{"formula": "tetragonal La2AsS", "sg": "P4/mmm, #123", "xc": "AM05", "lowest optical phonon at the zone centre (negative if imaginary) [cm⁻¹]": 86.33}
{"formula": "PdAuAgIn", "sg": "I-4m2", "xc": "optPBE-vdW", "formation energy [eV/atom]": -0.23}
{"formula": "cubic MnRu2Bi", "sg": "Fm-3m, #225", "xc": "HISS", "computed band gap [eV]": 0.00}
{"formula": "Ag2SiS3", "sg": "Cc", "xc": "PET-OMAD-S+D3(BJ) (machine-learned potential)", "volume [Å³/atom]": 19.7}
{"formula": "rhombohedral Bi2ScAlO6", "sg": "R3, #146", "xc": "PBEsol", "electron effective mass [m_e]": 0.55}
{"formula": "Mo4S3SeTe4", "sg": "P3m1", "xc": "rVV10", "bulk modulus [GPa]": 45}
{"formula": "orthorhombic K2S", "sg": "Pnma, #62", "xc": "DD-r²SCANH+SOC", "computed band gap [eV]": 4.68}
{"formula": "Ag5In", "sg": "R32", "xc": "PET-MAD-S 1.6 (machine-learned potential)", "remark": "without LO-TO splitting", "highest zone-center phonon [cm-1]": 157}
{"formula": "monoclinic Rb2KTlI4", "sg": "P2/m, #10", "case": "uniaxial strain ε = -2.4% along [100]", "xc": "r²SCAN", "lattice constant a [Å]": 8.650, "lattice constant b [Å]": 5.149, "lattice constant c [Å]": 8.975, "density [g/cm³]": 4.066, "mean distance to the nearest neighbour [Å]": 3.574, "shortest distance from Tl to its first shell of neighbours [Å]": 3.547}
{"formula": "orthorhombic HfPtSi", "sg": "Pnma, #62", "xc": "PET-OMAD-S (machine-learned potential)", "shear modulus (Hill average) [GPa]": 93.20, "Young's modulus (Hill average) [GPa]": 239.8, "Poisson's ratio (Hill average)": 0.287, "longitudinal speed of sound in a polycrystal [km/s]": 4.704, "transverse speed of sound in a polycrystal [km/s]": 2.572, "elastic Debye temperature [K]": 340.4}
{"formula": "tetragonal CdSnZn2Te4", "sg": "I-4, #82", "xc": "PET-OMat-S (machine-learned potential)", "remark": "doubtful: the cell is unstable against strain in DFT", "shear modulus (Hill average) [GPa]": 7.39, "Young's modulus (Hill average) [GPa]": 20.67, "elastic constant C11 [GPa]": 47.19, "elastic constant C12 [GPa]": 29.51, "elastic constant C13 [GPa]": 28.58, "elastic constant C33 [GPa]": 40.70}
{"formula": "hexagonal Hf2SiN", "sg": "P63/mmc, #194", "xc": "r²SCAN", "density [g/cm³]": 11.23, "mean distance to the nearest neighbour [Å]": 2.375, "lattice constant a [Å]": 3.201, "lattice constant c [Å]": 13.29, "mean distance from the Si site to its 6 nearest neighbours [Å]": 2.754}
{"formula": "monoclinic Cd3Hg3Se2Te4", "sg": "Cm, #8", "case": "uniaxial strain ε = +1.2% along [010]", "xc": "PBEsol", "lowest optical phonon at the zone centre (negative if imaginary) [cm⁻¹]": 19.91}
{"formula": "hexagonal LiAuSn", "sg": "P63/mmc, #194", "xc": "r²SCAN+rVV10", "volume [Å³/atom]": 19.1, "experiment": "volume 19.01 Å³/atom (diffraction)"}
{"formula": "tetragonal SrGaAlTe4", "sg": "P4/nbm, #125", "xc": "HSE06", "computed band gap [eV]": 1.64}
{"formula": "monoclinic FrAgCu2TeSe", "sg": "C2/m, #12", "case": "(2+2) SL", "xc": "r²SCAN", "electron effective mass [m_e]": 0.49}
{"formula": "Ni3Ge", "sg": "P63/mmc", "case": "+2.4% uniaxial strain along [1-100]", "xc": "LDA", "density of states within about 0.2 eV of the Fermi level [states/eV per atom]": 0.655, "energy relative to the unstrained cell [meV/atom]": 4.604, "uniaxial stress, positive in tension [GPa]": 5.719}
{"formula": "cubic InNbF6", "sg": "Fm-3m, #225", "xc": "AM05", "remark": "without LO-TO splitting", "highest zone-center phonon [cm-1]": 667}
{"formula": "RbNiSbF6", "sg": "P3", "xc": "PBEsol0", "computed band gap [eV]": 5.96}
{"formula": "Heusler HfCo2Sn", "sg": "Fm-3m, #225", "xc": "HSE06", "volume [Å³/atom]": 15.3, "experiment": "volume 15.03 Å³/atom (diffraction)"}
{"formula": "ThCr2Si2-type LaCo2P2", "case": "at 2 GPa", "xc": "PBEsol+DMFT", "largest lasting moment of a d shell in the paramagnet [μB]": 0.343, "largest instantaneous moment of a d shell [μB]": 1.406, "mass enhancement of the quasiparticles": 1.581}
{"formula": "trigonal ordered ZnS0.5Te0.5", "sg": "P3m1, #156", "xc": "r²SCAN", "computed smallest direct gap [eV]": 0.879}
{"formula": "cubic ordered Mg0.5Cd0.5Cu", "sg": "Fm-3m, #225", "xc": "HSE06", "density of states within about 0.2 eV of the Fermi level [states/eV per atom]": 0.233, "mean Fermi velocity [10⁵ m/s]": 14.78}
{"formula": "tetragonal RhPt3", "sg": "P4/mmm, #123", "xc": "PBEsol", "volume [Å³/atom]": 14.6}
{"formula": "cubic Pb6SiO8", "sg": "F-43m, #216", "xc": "optB86b-vdW+U", "volume [Å³/atom]": 19.8}
{"formula": "BaSnTeO6", "sg": "P-6c2", "xc": "PBEsol", "volume [Å³/atom]": 15.8}
{"formula": "BeZnTeSe", "sg": "Pmc21", "xc": "evGW@r²SCAN", "computed band gap [eV]": 3.05}
{"formula": "cubic ordered AgBr0.75I0.25", "sg": "Pm-3m, #221", "xc": "vdW-DF-cx", "volume [Å³/atom]": 24.7}
{"formula": "orthorhombic Tl3VO4", "sg": "Imm2, #44", "case": "uniaxial strain ε = -0.75% along [100]", "xc": "r²SCAN", "computed band gap [eV]": 2.82}
{"formula": "tetragonal TiSiC2", "sg": "P-4m2, #115", "case": "uniaxial strain ε = -1.5% along [110]", "xc": "HSEsol", "computed smallest direct gap [eV]": 1.517}
{"formula": "cubic SrPdF6", "sg": "Fm-3m, #225", "xc": "r²SCAN", "lattice constant a [Å]": 8.603, "density [g/cm³]": 3.213, "mean distance to the nearest neighbour [Å]": 1.969, "shortest distance from F to its first shell of neighbours [Å]": 1.908, "longest distance from F to its first shell of neighbours [Å]": 1.908}
{"formula": "trigonal SrZrTeO6", "sg": "P312, #149", "xc": "G0W0+BSE", "binding energy of the lowest direct exciton [eV]": 0.935, "refractive index at 589 nm with excitons": 1.897}